Simulation summary

1. Co5Pt3Ni2 intermetallic (#123): AM05 magnetic moment per atom 1.11 μB per atom
2. Fe4PtNi3 intermetallic (#123), +2.25% shear strain between [001] and [110]: PBEsol magnetic moment per atom 1.59 μB per atom
3. MnCoPd intermetallic (#107): r²SCAN magnetic moment per atom 0.00 μB per atom
4. Mg3CoSi2O8 (#74): r²SCAN magnetic moment per atom 0.21 μB per atom
5. FePtNi6 intermetallic (#123), -4.5% biaxial strain in the (001) plane: WC magnetic moment per atom 0.80 μB per atom
6. Ag3NiB2O6 (P21/c): PBE+U magnetic moment per atom 0.17 μB per atom
7. yttrium manganese oxide Y2Mn2O7 (#227), -2.25% uniaxial strain along [001]: PBE+U magnetic moment per atom 0.55 μB per atom [lab value: unstrained Y2Mn2O7 (Fd-3m): saturation moment per atom 0.4818 μB (powder, 5 K, magnetization versus field)]
8. Ca2VSeO6 (I4/m): PBE+U magnetic moment per atom 0.00 μB per atom
9. Ru7Pt (Im-3m): LDA (VWN) magnetic moment per atom 0.00 μB per atom
10. Bi2Mn2O3Se2 (#139), +1% uniaxial strain along [100]: HSE06 (remark: not the ground state) magnetic moment per atom 1.11 μB per atom
11. CrPCl (#187): rev-vdW-DF2 magnetic moment per atom 0.78 μB per atom
12. manganese tin carbide Mn3SnC (#221), +1% biaxial strain in the (001) plane: LAK magnetic moment per atom 1.78 μB per atom [lab value: unstrained Mn3SnC (perovskite, Pm-3m): saturation moment per atom 0.42 μB (ferromagnetic, per Mn atom)]
13. Ti5VO10 (Amm2): LDA magnetic moment per atom 0.11 μB per atom
14. β-cobalt: PBE+rVV10L magnetic moment per atom 1.67 μB per atom [lab value: saturation moment per atom 1.7 μB (close-packed cubic)]
15. TiReS2Se2 (#187): LAK magnetic moment per atom 0.17 μB per atom
16. LaNi2VO7 (Pmmn): r²SCAN magnetic moment per atom 0.00 μB per atom
17. Fe5Co4Ni intermetallic (#65): RPBE magnetic moment per atom 2.15 μB per atom [lab value: Fe5Co4Ni (alloy, Im-3m): saturation moment per atom 2.126 μB (300 K, VSM saturation at room temperature)]
18. MoCo (P-6m2): PBEsol magnetic moment per atom 0.20 μB per atom
19. CaFeOS (#36), -1.5% biaxial strain in the (001) plane, other dimensions held: vdW-DF-cx magnetic moment per atom 0.00 μB per atom
20. MnCoPdNi intermetallic (#47), -3% biaxial strain in the (100) plane: PBE magnetic moment per atom 1.53 μB per atom
21. lanthanum ruthenium aluminum oxide La2RuAlO6 (#87), +0.5% biaxial strain in the (001) plane: PBE magnetic moment per atom 0.10 μB per atom
22. vanadium tungsten molybdenum sulfide V2WMoS8 (#187), -1% biaxial strain in the (0001) plane: PBE+D3(BJ) magnetic moment per atom 0.12 μB per atom
23. chromium manganese silver oxide Cr4Mn3AgO12 (#204): PBE+U magnetic moment per atom 1.10 μB per atom
24. manganese distannide (MnSn2) (#140), -2.25% biaxial strain in the (100) plane, other dimensions held: LDA (VWN) magnetic moment per atom 0.59 μB per atom
25. CoCuAl2 (P4/mmm), -0.75% uniaxial strain along [100]: AM05 magnetic moment per atom 0.03 μB per atom
26. chromium manganese oxide CrMnO4 (#65), at 10 GPa: PBEsol magnetic moment per atom 0.15 μB per atom [lab value: Mn0.5Cr0.5O2 (alloy, orthorhombically distorted rutile, CaCl2 type, Pnnm) at ambient pressure: saturation moment per atom 0.107 μB]
27. Ni5CoSn2 intermetallic (#38), at 5 GPa: LDA magnetic moment per atom 0.00 μB per atom
28. Y8Co5C12 (C2/m): PBE magnetic moment per atom 0.00 μB per atom
29. tungsten vanadium molybdenum sulfide WVMo2S8 (#187): rev-vdW-DF2 magnetic moment per atom 0.06 μB per atom
30. CaFe2As2 (I4/mmm), on the lattice of BaFe2As2: PBEsol magnetic moment per atom 1.05 μB per atom
31. Fe2Au3Ni3 (P-4m2): PBEsol magnetic moment per atom 1.05 μB per atom
32. huntite-type LaFe3B4O12, +0.75% biaxial strain in the (0001) plane: HSE06 (remark: not the ground state) magnetic moment per atom 0.75 μB per atom